Q: What does r2SCAN give for Ta2Cr3Ni (space group R-3m)?
A: The density is 11.99 g/cm^3, the average nearest-neighbor distance is 2.518 Å, the unit-cell parameter a is 4.713 Å, the lattice parameter c is 12.46 Å and the average nearest-neighbor distance at the 6-coordinate Ni site is 2.482 Å.

Task: estimate the r2SCAN+D3(BJ) result for CuSbF6 (space group R-3).
Answer: density 4.584 g/cm^3, average nearest-neighbor distance 1.960 Å, unit-cell parameter a 5.116 Å, lattice parameter c 14.35 Å and smallest separation between any copper atom and another atom 2.103 Å
In experiments on it, a = 5.304, c = 14.53 Å (single crystal, single-crystal XRD).

Task: estimate the r2SCAN result for Pd4Ge (space group P4/nbm).
Answer: density 10.54 g/cm^3, average nearest-neighbor distance 2.473 Å, unit-cell parameter a 5.660 Å, lattice parameter c 4.902 Å and average nearest-neighbor distance at the 10-coordinate Pd site 2.810 Å

Task: estimate the HSE06+D3 result for C4H12I6O4Ta2 (space group P-1).
Answer: density 4.089 g/cm^3, average nearest-neighbor distance 1.542 Å, unit-cell parameter a 7.013 Å, unit cell dimension b 7.615 Å, lattice parameter c 10.13 Å and average distance from the I site to its first coordination shell 2.761 Å

Task: estimate the r2SCAN+D3(BJ) result for CrCl6 (space group P-31m).
Answer: density 2.866 g/cm^3, average nearest-neighbor distance 2.258 Å, lattice parameter c 5.047 Å and average nearest-neighbor distance at the 6-coordinate Cr site 2.258 Å

Q: What does r2SCAN give for Pb3VN3 (space group Cmcm)?
A: The density is 8.895 g/cm^3, the average nearest-neighbor distance is 2.099 Å, the unit-cell parameter a is 8.674 Å, the unit cell dimension b is 11.41 Å, the lattice parameter c is 5.391 Å and the average nearest-neighbor distance at the 5-coordinate Pb site is 2.797 Å.

Task: estimate the r2SCAN result for RuPN (space group P2_1/c).
Answer: density 6.945 g/cm^3, average nearest-neighbor distance 1.843 Å, unit-cell parameter a 5.362 Å, unit cell dimension b 5.413 Å, lattice parameter c 5.359 Å and β angle of the conventional unit cell 116.1 degrees

Q: What does r2SCAN give for RaCrF6 (space group R-3m)?
A: The density is 5.555 g/cm^3, the average nearest-neighbor distance is 1.960 Å, the unit-cell parameter a is 7.477 Å, the lattice parameter c is 7.261 Å and the average nearest-neighbor distance at the 6-coordinate Cr site is 1.834 Å.

Q: What does r2SCAN give for Zr2MnNi2 (space group Immm)?
A: The density is 7.271 g/cm^3, the average nearest-neighbor distance is 2.521 Å, the unit-cell parameter a is 4.043 Å, the unit cell dimension b is 5.175 Å, the lattice parameter c is 7.745 Å and the average nearest-neighbor distance at the 15-coordinate Zr site is 3.031 Å.

Task: estimate the r2SCAN result for Mg3Hg3Se5Te (space group C2/m).
Answer: density 7.108 g/cm^3, average nearest-neighbor distance 2.772 Å, unit-cell parameter a 12.69 Å, unit cell dimension b 5.750 Å, lattice parameter c 8.053 Å and β angle of the conventional unit cell 107.8 degrees

Q: What does HSE06+D3 give for BiCl3 (space group Pmmn)?
A: The density is 4.344 g/cm^3, the average nearest-neighbor distance is 2.736 Å, the unit-cell parameter a is 3.710 Å, the unit cell dimension b is 6.999 Å, the lattice parameter c is 9.285 Å and the average nearest-neighbor distance at the 6-coordinate Bi site is 2.739 Å.
When BiCl3 (Pna21) is measured, the density is 4.75 g/cm³ (given as specific gravity).

Task: estimate the r2SCAN result for PtHg8 (space group I4/mmm).
Answer: density 14.79 g/cm^3, average nearest-neighbor distance 3.064 Å, unit-cell parameter a 9.721 Å, lattice parameter c 4.276 Å and average nearest-neighbor distance at the 12-coordinate Hg site 3.182 Å

Q: What does r2SCAN+rVV10 give for Ca2MnBr6 (space group R-3)?
A: The density is 3.744 g/cm^3, the average nearest-neighbor distance is 2.748 Å, the unit-cell parameter a is 7.093 Å, the lattice parameter c is 18.77 Å and the average nearest-neighbor distance at the 3-coordinate Br site is 2.829 Å.

Task: estimate the PBEsol result for Cu7Ru (space group Fm-3m).
Answer: density 9.635 g/cm^3, average nearest-neighbor distance 2.553 Å, unit-cell parameter a 7.220 Å and average nearest-neighbor distance at the 12-coordinate Ru site 2.553 Å

Q: What does HSE06 give for Al2SbAsS6Se2 (space group P1)?
A: The density is 3.102 g/cm^3, the average nearest-neighbor distance is 2.254 Å, the unit-cell parameter a is 6.158 Å, the unit cell dimension b is 6.272 Å, the lattice parameter c is 8.377 Å and the average nearest-neighbor distance at the 4-coordinate Al site is 2.296 Å.

Q: What does rev-vdW-DF2 give for Sc2S2Se (space group R3m)?
A: The density is 3.548 g/cm^3, the average nearest-neighbor distance is 2.572 Å, the unit-cell parameter a is 3.738 Å, the lattice parameter c is 27.03 Å and the average nearest-neighbor distance at the 6-coordinate Sc site is 2.631 Å.

Task: estimate the rev-vdW-DF2 result for NbZrVS6 (space group P3m1).
Answer: density 4.062 g/cm^3, average nearest-neighbor distance 2.472 Å, unit-cell parameter a 3.428 Å, lattice parameter c 17.16 Å and average nearest-neighbor distance at the 6-coordinate Nb site 2.492 Å

Q: What does HSE06+D3 give for GeBiSe3 (space group R-3)?
A: The density is 6.047 g/cm^3, the average nearest-neighbor distance is 2.486 Å, the unit-cell parameter a is 6.864 Å and the average nearest-neighbor distance at the 4-coordinate Ge site is 2.369 Å.

Q: What does PBEsol give for TaNbCo4 (space group P6_3mc) (↑↓↑↓ spin stacking of (11-20) planes)?
A: The density is 11.58 g/cm^3 and the average nearest-neighbor distance is 2.470 Å.

Task: estimate the r2SCAN+D3(BJ) result for SnTaSTe3 (space group P3m1).
Answer: density 7.068 g/cm^3, average nearest-neighbor distance 2.758 Å, unit-cell parameter a 3.818 Å, lattice parameter c 13.30 Å and average nearest-neighbor distance at the 6-coordinate Sn site 2.882 Å

Task: estimate the r2SCAN result for Ti6ZnBi2 (space group P-62m).
Answer: density 7.538 g/cm^3, average nearest-neighbor distance 2.683 Å, unit-cell parameter a 7.255 Å, lattice parameter c 3.724 Å and average distance from the Ti site to its first coordination shell 2.999 Å

Q: What does r2SCAN give for Yb3InN2 (space group P63/mmc)?
A: The density is 9.499 g/cm^3, the average nearest-neighbor distance is 2.491 Å, the unit-cell parameter a is 3.422 Å, the lattice parameter c is 22.82 Å and the average distance from the Yb site to its first coordination shell is 2.378 Å.

Task: estimate the PBEsol result for VIn3O6 (space group R3) (↑↓↑↓ spin stacking of (10-10) planes).
Answer: density 6.784 g/cm^3 and average nearest-neighbor distance 2.043 Å

Q: What does r2SCAN give for MgAuSb (space group F-43m) (biaxially strained by +1% in the (001) plane)?
A: The density is 8.340 g/cm^3, the average nearest-neighbor distance is 2.810 Å, the d_min(Au–first shell) is 2.810 Å, the maximum distance from Au to its first-shell neighbors is 2.810 Å and the ε⊥ (normal to the (001) plane) is -1.242 %.

Q: What does HSE06 give for ScB4P5 (space group I-4)?
A: The density is 2.943 g/cm^3, the average nearest-neighbor distance is 2.035 Å, the unit-cell parameter a is 7.437 Å, the lattice parameter c is 4.960 Å and the average distance from the P site to its first coordination shell is 2.004 Å.

Task: estimate the r2SCAN result for MgTa5O12 (space group C2).
Answer: density 7.856 g/cm^3, average nearest-neighbor distance 1.911 Å, unit-cell parameter a 10.67 Å, unit cell dimension b 7.640 Å, lattice parameter c 6.233 Å and β angle of the conventional unit cell 111.1 degrees

Task: estimate the r2SCAN result for Ir6LiAl5 (space group Cmmm).
Answer: density 13.61 g/cm^3, average nearest-neighbor distance 2.559 Å, unit-cell parameter a 4.203 Å, unit cell dimension b 12.61 Å, lattice parameter c 5.968 Å and average nearest-neighbor distance at the 8-coordinate Li site 2.583 Å

Q: What does HSE06 give for MgSc2O4 (space group Cmce)?
A: The density is 3.676 g/cm^3, the average nearest-neighbor distance is 1.980 Å, the unit-cell parameter a is 5.500 Å, the unit cell dimension b is 11.06 Å, the lattice parameter c is 5.292 Å and the average nearest-neighbor distance at the 4-coordinate Sc site is 2.028 Å.

Q: What does r2SCAN give for Ba4Pt (space group Pm-3m) (biaxially strained by -0.75% in the (001) plane)?
A: The density is 4.818 g/cm^3, the average nearest-neighbor distance is 3.434 Å, the d_min(Pt–first shell) is 3.164 Å, the maximum distance from Pt to its first-shell neighbors is 3.203 Å and the ε⊥ (normal to the (001) plane) is 0.481 %.

Q: What does r2SCAN give for VO (space group P6_3mc)?
A: The density is 5.521 g/cm^3, the average nearest-neighbor distance is 1.907 Å, the unit-cell parameter a is 2.731 Å, the lattice parameter c is 6.231 Å and the smallest separation between any vanadium atom and another atom is 1.907 Å.
As measured, VO (Fm-3m) has a density of 5.76 g/cm³ (288 to 298 K).

Q: What does PBEsol give for Co (space group R-3m)?
A: The density is 9.413 g/cm^3, the average nearest-neighbor distance is 2.439 Å, the unit-cell parameter a is 2.456 Å, the lattice parameter c is 17.90 Å and the average nearest-neighbor distance at the 12-coordinate Co site is 2.450 Å.
In experiments on Co (hcp, P63/mmc), the density is 8.85 g/cm³ (298 K).

Q: What does r2SCAN give for β-Fe2O3?
A: The density is 5.030 g/cm^3, the average nearest-neighbor distance is 2.001 Å, the unit-cell parameter a is 9.448 Å and the average nearest-neighbor distance at the 6-coordinate Fe site is 2.037 Å.
Experiment gives it a = 9.404 Å (β, cubic). Experiment gives Fe2O3 (α, R-3c) a density of 5.24 g/cm³ (mineral).